Calculated properties

ordered Zr0.25Ti1.75N (#38), -3% [001] uniaxial strain | PBE | min. optical phonon freq. at Γ (imag. as negative) 70.72 1/cm
AuHO (#39), (100) in-plane biaxial strain of -0.8% | r2SCAN+D3(BJ) | conduction-band effective mass 0.70 m₀
Ta3WHfC5 (#44) | PBEsol | E_f -0.6 eV per atom
HfNiSi2 (Pmn21), +1% biaxial strain in the (001) plane | PBEsol | longest Ni–X distance (X = first-shell neighbor) 2.572 Å | relative change in the (001) interplanar spacing -0.767 %
Ta2V2Se3STe4, sheet, on the lattice of Ta2Nb2Se3STe4 | PBEsol | work function Φ 5.1 eV
FeCoCu (#156) | MACE-MPA-0 (machine-learned potential) (remark: without LO-TO splitting) | highest Γ-point phonon frequency 224 1/cm
Ni (nickel) (#139), at 8 GPa | AM05 | magnetic moment 0.6 Bohr magnetons per atom; vs experiment: Ni (Fm-3m) at ambient pressure: saturation moment per atom = 0.6 μB (bulk value)
Cu3Mn (#47) | MACE-MPA-0 (machine-learned potential) (remark: not the ground state) | average volume per atom 13 Å³/atom
cubic SrTiO3 (Pm-3m) | r2SCAN | average volume per atom 12 Å³/atom; vs experiment: volume = 11.91 Å³/atom (diffraction)
KBa2Bi3O9 (#164) | MACE-MPA-0 (machine-learned potential) | average volume per atom 17 Å³/atom
BiSb3Te6, freestanding sheet | PBE | EA 4.2 eV
Cu2CdZn2O5 (R3m) | MACE-MPA-0 (machine-learned potential) (remark: without LO-TO splitting) | highest Γ-point phonon frequency 484 1/cm